DFT results

| formula | symmetry | system | functional | remark | result | experiment |
|---|---|---|---|---|---|---|
| GeSiTi | P2/c, monoclinic | (0 0 1) slab, 6.5 Å slab | DFT-PBEsol | - | calculated energy band gap 0.00 eV | - |
| AgP2SbSe6 | C2 | - | PBE+D3(BJ) | doubtful | electron band mass 0.51 m_e | - |
| rock-salt MgSe | Fm-3m | (110) surface, 9.7 Å film | DFT-PBE | - | electron affinity (EA) 4.05 eV | - |
| GaLiSSe | Pmn2$_1$, orthorhombic | Hg$_\text{Ga}$ defect, 1 in every 8 substituted | DFT-PBEsol | - | lattice constant a 3.802 Å; b lattice parameter 8.294 Å; unit-cell edge length c 5.565 Å; average distance from the dopant site to its 4 nearest neighbors 2.602 Å; atomic volume change ΔΩ/Ω$_0$ 0.876 % | - |
| AlB2-type B$_2$Y | P6/mmm, hexagonal | S$_\text{B}$ defect, 1 in every 16 substituted | MACE-MPA-0 (machine-learned potential) | - | substitution energy E$_{sub}$ 0.31 eV | - |
| CuGaS$_2$ | Pmn2$_1$, orthorhombic | - | r2SCAN+D3(BJ)-ATM | - | average volume per atom 18.6 Å3/atom | CuGaS2 (I-42d): volume 18.75 Å³/atom (diffraction) |
| In$_2$SSe | P$\bar{3}$m1, trigonal | two-dimensional structure, 2-layer slab | HSE06@PBE | - | electron affinity (EA) 4.33 eV | - |
| AlGaO$_3$ | R$\bar{3}$, rhombohedral | (10$\bar{1}$1) slab, 4.0 Å slab | DFT-PBEsol | - | specific surface energy 1.28 J/m2 | - |
| B2 AlCo | Pm$\bar{3}$m, cubic | - | DFT (LDA) | doubtful | average DOS within approximately ±0.4 eV of the Fermi level 0.471 states/eV per atom | - |
| O$_5$Ta$_2$ | Cmmm, orthorhombic | (0 1 0) slab, 19.5 Å slab | DFT-PBEsol | - | ionization potential 5.64 eV | - |
| SnGe4SeTe4 | R3m | - | HSE03 | - | calculated E$_g$ (direct) 0.845 eV | - |
| BaN$_2$ | C2/c, monoclinic | (0 1 0) slab, 6.5 Å slab | DFT-PBEsol | - | mean nearest-neighbour (NN) spacing 1.683 Å; extent of the slab's atomic coordinates along the surface normal 5.124 Å; separation of the closest pair of atoms 1.191 Å | - |
| Pb$_4$S$_5$Sn | Immm, orthorhombic | (0 1 0) slab, 5.8 Å slab | DFT (LDA) | - | specific surface energy 0.24 J/m2 | - |
| orthorhombic BaI$_2$ | Pnma, orthorhombic | - | DFT-PBE | - | calculated energy band gap 3.52 eV | - |
| Ge7Si | Amm2 | neutral Ge-on-Si antisite, 32-atom cell, Si-rich | rSCAN | doubtful: it includes the strain energy of another functional's geometry | defect formation energy -0.14 eV | - |
| CdBr2 | - | sheet | DFT-PBE | - | electron affinity (EA) 4.07 eV | - |
| CN$_2$Nb$_3$ | P6$_3$22, hexagonal | - | PET-OMAD-S (machine-learned potential) | - | average volume per atom 10.6 Å3/atom | - |
| Ge$_5$SiTa$_3$ | C2, monoclinic | - | PET-OMAD-S (machine-learned potential) | without LO-TO splitting | highest-frequency Γ mode without LO–TO splitting 350 cm-1 | - |
| CN$_4$Si$_2$ | Aea2, orthorhombic | (1 0 0) slab, 8.3 Å slab | DFT-PBEsol | - | ionization potential 6.55 eV | - |
| monoclinic AlGa3Sb2Bi2 | C2 | - | DFT-PBE | - | density 5.872 g/cc; mean nearest-neighbour (NN) spacing 2.722 Å; lattice constant a 14.15 Å; b lattice parameter 6.334 Å; unit-cell edge length c 6.334 Å; angle β between the conventional lattice vectors a and c 116.6 deg | - |
| Ca2ZnBN3 | I4/mmm | - | DFT-PBEsol | doubtful: it includes the strain energy of another functional's geometry | formation energy referenced to the P4/mmm phases of Ca$_3$BN$_3$ and Zn$_3$BN$_3$ 30.72 meV atom⁻¹ | - |
| B$_2$CoV | I$\bar{4}$m2, tetragonal | (1 0 0) slab, 5.9 Å slab | DFT (r2SCAN) | - | work function φ 4.56 eV | - |
| PdPtSi | I$\bar{4}$m2, tetragonal | (1 0 0) slab, 10.1 Å slab | DFT-PBEsol | - | mean nearest-neighbour (NN) spacing 2.414 Å; extent of the slab's atomic coordinates along the surface normal 8.079 Å; separation of the closest pair of atoms 2.385 Å | - |
| monoclinic AlGaIn2O6 | Cm | - | DFT-PBE | - | enthalpy of formation -1.88 eV atom⁻¹ | - |
| ScIn3Te4 | I-42m | - | DFT (LDA) | - | enthalpy of formation -0.45 eV atom⁻¹ | - |
| α-quartz O$_2$Si | P3$_1$21, trigonal | (0001) slab, 7.4 Å slab | DFT-PBEsol | - | ionization potential 8.64 eV | O2Si (amorphous): ionisation energy 9.4 eV |
| AsGa | - | thin film exposing the (10$\bar{1}$0) face, ~10 Å thick, outermost As replaced by Sb | DFT (r2SCAN) | - | calculated E$_g$ (direct) 0.727 eV | - |
| MoP2 | Cmc21 | (010) surface, 22.3 Å film | DFT-PBEsol | - | specific surface energy 1.59 J/m2 | - |
| CdMg$_3$O$_5$Zn | Cm, monoclinic | - | SevenNet-0 (machine-learned potential) | - | average volume per atom 13.1 Å3/atom | - |
| CoMnSi | Pnma, orthorhombic | (1 0 0) slab, 8.4 Å slab | DFT-PBEsol | - | specific surface energy 2.58 J/m2 | - |
| InS | P$\bar{6}$m2, hexagonal | two-dimensional structure, 4-layer slab | PBE+D3(BJ) | - | mean nearest-neighbour (NN) spacing 2.529 Å; z$_{max}$ − z$_{min}$ of the atomic positions 29.26 Å; average layer-to-layer distance 8.029 Å | - |
| GaInO$_4$Zn | R3m, rhombohedral | (11$\bar{2}$0) slab, 8.3 Å slab | revPBE+D3(BJ) | - | ionization potential 5.96 eV | - |